Computed values

## In5As4Sb (R3m, No. 160), [11-20] axis strained uniaxially by +1.5%
r2SCAN results
c-axis lattice parameter: 53.59 angstrom
ρ_calc: 5.510 g cm⁻³
average distance from each atom to its closest neighbor: 2.661 angstrom
d_min(In–first shell): 2.637 angstrom
maximum first-shell bond length around indium: 2.833 angstrom
strain averaged over the two transverse directions: -0.434 %

## BaLaS2F (P4/nmm, No. 129), +1% equibiaxial strain in (100)
HSE06 results
c-axis lattice parameter: 14.84 angstrom
ρ_calc: 4.510 g cm⁻³
average distance from each atom to its closest neighbor: 2.696 angstrom
d_min(La–first shell): 2.599 angstrom
maximum first-shell bond length around lanthanum: 2.599 angstrom
strain along the (100) plane normal: -0.660 %

## calcium dichloride (P-3m1, No. 164)
r²SCAN+D3(BJ) results
remark: doubtful: two programs disagree under rev-vdW-DF2
c-axis lattice parameter: 5.732 angstrom

## SiGe (P-4m2, No. 115), [100] axis strained uniaxially by +1%
r2SCAN results
c-axis lattice parameter: 11.03 angstrom
ρ_calc: 3.895 g cm⁻³
average distance from each atom to its closest neighbor: 2.393 angstrom
d_min(Ge–first shell): 2.402 angstrom
maximum first-shell bond length around germanium: 2.444 angstrom
strain averaged over the two transverse directions: -0.178 %

## CaMnRhP2 (I-4m2, No. 119), [100] axis strained uniaxially by +0.5%
r2SCAN results
c-axis lattice parameter: 9.846 angstrom
ρ_calc: 5.586 g cm⁻³
average distance from each atom to its closest neighbor: 2.444 angstrom
d_min(Mn–first shell): 2.280 angstrom
maximum first-shell bond length around manganese: 2.289 angstrom
strain averaged over the two transverse directions: -0.162 %

## NaH2I (P2_1/m, No. 11)
r²SCAN+D3(BJ) results
remark: doubtful
c-axis lattice parameter: 9.467 angstrom

## gray elemental selenium
r²SCAN+D3(BJ) results
c-axis lattice parameter: 5.021 angstrom
ρ_calc: 4.854 g cm⁻³
average distance from each atom to its closest neighbor: 2.384 angstrom
d_min(Se–first shell): 2.384 angstrom
maximum first-shell bond length around selenium: 2.384 angstrom
measured: a = 4.366, c = 4.954 Å (powder, X-ray diffraction reference card), density 4810 kg/m³ (grey)

## B4 magnesium selenide, -4.5% equibiaxial strain in (10-10)
HSE06 results
c-axis lattice parameter: 6.507 angstrom
ρ_calc: 3.403 g cm⁻³
average distance from each atom to its closest neighbor: 2.542 angstrom
d_min(Mg–first shell): 2.542 angstrom
maximum first-shell bond length around magnesium: 2.565 angstrom
strain along the (10-10) plane normal: 4.744 %
measured: unstrained MgSe (hexagonal, P63mc): a = 4.145, c = 6.723 Å; unstrained MgSe (rock salt, Fm-3m): density 4.21 g/cm³

## hexagonal boron nitride, [1-100] axis strained uniaxially by +2.4%
r²SCAN+rVV10 results
remark: doubtful: two programs disagree under rev-vdW-DF2
c-axis lattice parameter: 6.455 angstrom
measured: unstrained BN (hexagonal, graphite-like (B12), P63/mmc): a = 2.51, c = 6.69 Å

## Ga3B4P7 (I-4m2), -1% biaxial strain in the (100) plane
r2SCAN results
c-axis lattice parameter: 35.14 angstrom
ρ_calc: 3.759 g cm⁻³
average distance from each atom to its closest neighbor: 2.077 angstrom
d_min(B–first shell): 2.018 angstrom
maximum first-shell bond length around boron: 2.043 angstrom
strain along the (100) plane normal: 0.416 %

## tetragonal silver indium disulfide, [100] axis strained uniaxially by -1%
HSE06 results
c-axis lattice parameter: 11.40 angstrom
ρ_calc: 4.805 g cm⁻³
average distance from each atom to its closest neighbor: 2.501 angstrom
d_min(S–first shell): 2.475 angstrom
maximum first-shell bond length around sulfur: 2.579 angstrom
strain averaged over the two transverse directions: 0.415 %
measured: unstrained AgInS2 (chalcopyrite, I-42d): a = 5.828, c = 11.19 Å (298 K, low-temperature form), density 5 g/cm³ (X-ray)

## scheelite lutetium vanadate, +1.2% equibiaxial strain in (110)
r2SCAN results
c-axis lattice parameter: 11.12 angstrom
ρ_calc: 7.001 g cm⁻³
average distance from each atom to its closest neighbor: 1.819 angstrom
d_min(V–first shell): 1.720 angstrom
maximum first-shell bond length around vanadium: 1.732 angstrom
strain along the (110) plane normal: -1.073 %
measured: LuVO4 (zircon-type, I41/amd): density 6.266 g/cm³ (single crystal, 296 K, X-ray density, single-crystal X-ray diffraction)

## mercury monoxide (P6_3mc, No. 186)
r2SCAN results
remark: doubtful: two programs disagree under PBEsol
c-axis lattice parameter: 28.29 angstrom

## Ga5Al2As4Sb3 (R3m, No. 160), -1% equibiaxial strain in (10-10)
r2SCAN results
c-axis lattice parameter: 70.64 angstrom
ρ_calc: 5.046 g cm⁻³
average distance from each atom to its closest neighbor: 2.492 angstrom
d_min(Al–first shell): 2.444 angstrom
maximum first-shell bond length around aluminum: 2.652 angstrom
strain along the (10-10) plane normal: 0.626 %

## In4AlN5 (R3m, No. 160), [1-100] axis strained uniaxially by -3%
r2SCAN results
c-axis lattice parameter: 42.70 angstrom
ρ_calc: 6.428 g cm⁻³
average distance from each atom to its closest neighbor: 2.062 angstrom
d_min(N–first shell): 1.859 angstrom
maximum first-shell bond length around nitrogen: 2.188 angstrom
strain averaged over the two transverse directions: 0.949 %

## AcHgO6I (P312), +3% biaxial strain in the (10-10) plane
r2SCAN results
c-axis lattice parameter: 5.276 angstrom
ρ_calc: 7.454 g cm⁻³
average distance from each atom to its closest neighbor: 2.011 angstrom
d_min(Ac–first shell): 2.515 angstrom
maximum first-shell bond length around actinium: 2.616 angstrom
strain along the (10-10) plane normal: -3.333 %